Calculated properties

MnFrBr3 [P6_3/mmc, no. 194], substitutional tellurium impurity at the bromine site (Te_Br), on 1 of 18 sublattice sites
functional: DD-r2SCANH
remark: not the ground state
computed largest spacing between adjacent energy levels near the Fermi level: 2.535 eV
computed ε(lowest unoccupied) − ε(highest occupied): 1.950 eV
total spin moment per cell: 29 Bohr magnetons
largest atomic spin magnetic moment: 4.602 Bohr magnetons

GaAl3N4 [Cc], Ge substituting for Ga, 1 in 4
functional: HSE06 hybrid DFT
computed largest spacing between adjacent energy levels near the Fermi level: 4.167 eV
computed ε(lowest unoccupied) − ε(highest occupied): 0.000 eV
experimental value: GaAl3N4 (alloy, P63mc): band gap = 5.2 eV (film, doped, 295 K, photoluminescence)